First-principles data

Calculations on GaAl<sub>3</sub>PAs<sub>3</sub> [Cm, monoclinic] (under biaxial strain of -0.5% in the (010) plane) with r²SCAN0 yield a theoretical band gap of 2.92 eV.
With DFT-r2SCAN, we obtain for ZrRhPtPd [Pmmm, orthorhombic] a theoretical band gap of 0.00 eV.
With mBEEF, we obtain for LuGaSe<sub>2</sub> [Pm, monoclinic] a theoretical band gap of 0.36 eV.
With r²SCAN+SOC, we obtain for Zr<sub>3</sub>Sc<sub>2</sub>Zn [P4/mmm, tetragonal] a theoretical band gap of 0.00 eV.
With DFT-HSE06, we obtain for MnCo<sub>3</sub>Ga<sub>4</sub> [P4/mmm, tetragonal] (+1% uniaxial strain parallel to [001]) a theoretical band gap of 0.00 eV.
With DFT-PBEsol, we obtain for LiNa<sub>2</sub>BiBr<sub>6</sub> [R3, rhombohedral] a theoretical band gap of 3.40 eV.
Calculations on Ca<sub>3</sub>PbF<sub>8</sub> [Pm-3m, cubic] with DFT-HSE06 yield a theoretical band gap of 6.47 eV.
Calculations on Ga<sub>5</sub>P<sub>2</sub>As<sub>3</sub> [I-4m2, tetragonal] with PBEsol+D3(BJ) yield a theoretical band gap of 1.15 eV. Experiment gives GaAs0.6P0.4 (alloy, F-43m) a band gap of 1.91 eV (300 K).
With DFT-HSE06, we obtain for ZrHf<sub>2</sub>Ru<sub>3</sub> [P4/mmm, tetragonal] a theoretical band gap of 0.00 eV.
With DFT-HSE06, we obtain for Ni<sub>2</sub>MoWGe<sub>4</sub>Si<sub>4</sub> [C222, orthorhombic] a theoretical band gap of 0.00 eV.
With vdW-DF-cx, we obtain for Au6LiAg [Cmmm] a theoretical band gap of 0.00 eV.
Calculations on SrZrO3 [Pnma] (-1% biaxial strain in the (001) plane) with HISS yield a theoretical band gap of 6.19 eV.
Calculations on Au<sub>4</sub>Ag<sub>2</sub>ZnCd [I4/mmm, tetragonal] (+2% uniaxial strain parallel to [110]) with r²SCAN+SOC yield a theoretical band gap of 0.00 eV.
Calculations on dititanium nitride [P-3m1, trigonal] (fixed Hf<sub>2</sub>N cell) with PBEsol+DMFT yield a theoretical band gap of 0.00 eV.
Calculations on BeZn<sub>3</sub>Te<sub>4</sub> [P-43m, cubic] (under biaxial strain of -1.5% in the (001) plane) with CAM-B3LYP yield a theoretical band gap of 5.17 eV.
With DFT-PBEsol, we obtain for In<sub>3</sub>Al<sub>2</sub>P<sub>2</sub>As<sub>3</sub> [R3m, rhombohedral] (under biaxial strain of -0.5% in the (0001) plane) a theoretical band gap of 0.42 eV.
With EV93, we obtain for Mg4SSe2Te [P-4m2] (-1.6% uniaxial strain along [110]) a theoretical band gap of 2.68 eV.
Calculations on YPdP [P6<sub>3</sub>/mmc, hexagonal] with DFT-HSE06 yield a theoretical band gap of 0.00 eV.
Calculations on KNaCa<sub>2</sub>Cl<sub>2</sub>Br<sub>4</sub> [Amm2, orthorhombic] with DD-r²SCANH yield a theoretical band gap of 7.44 eV.
With r²SCAN+D3(BJ)+SOC, we obtain for Zn<sub>5</sub>SeTe<sub>4</sub> [I-4m2, tetragonal] a theoretical band gap of 1.38 eV.
Calculations on Ga4Bi2AsSb [P3m1] with TASK yield a theoretical band gap of 0.00 eV.
Calculations on Ca5P8 [C2/m] with DSH yield a theoretical band gap of 2.02 eV.
With DFT-PBEsol, we obtain for TiPtZn [Cmcm, orthorhombic] a theoretical band gap of 0.00 eV.
With r²SCAN+rVV10, we obtain for 2H-tungsten disulfide [P6<sub>3</sub>/mmc, hexagonal] a theoretical band gap of 1.11 eV. In the lab, WS2 (P63/mmc) shows a band gap of 1.35 eV (2H).
Calculations on SnGeSSe [R3m, rhombohedral] (under biaxial strain of +4.5% in the (0001) plane) with MS0 yield a theoretical band gap of 0.24 eV.
Calculations on LaAg<sub>3</sub>Al [Cm, monoclinic] with DFT-HSE06 yield a theoretical band gap of 0.00 eV.
With DFT-HSE06, we obtain for ZrMo<sub>2</sub>CN<sub>2</sub> [I4mm, tetragonal] (fixed ZrNb<sub>2</sub>CN<sub>2</sub> cell) a theoretical band gap of 0.00 eV.
With DFT-PBEsol, we obtain for W<sub>2</sub>NbIr [P4<sub>2</sub>/mmc, tetragonal] a theoretical band gap of 0.00 eV.
With DFT-PBEsol, we obtain for vacancy-ordered double perovskite rubidium hexaiodoplatinate a theoretical band gap of 0.22 eV. Measurements on Rb2PtI6 (Fm-3m) find a band gap of 1.33 eV (powder).
With DFT-HSE06, we obtain for Ag<sub>4</sub>I<sub>3</sub>Br [I-42m, tetragonal] a theoretical band gap of 2.46 eV.
With DFT-HSE06, we obtain for Re<sub>3</sub>Sn [Pm-3n, cubic] a theoretical band gap of 0.00 eV.
With DFT-HSE06, we obtain for AgAl [Pnma, orthorhombic] a theoretical band gap of 0.00 eV.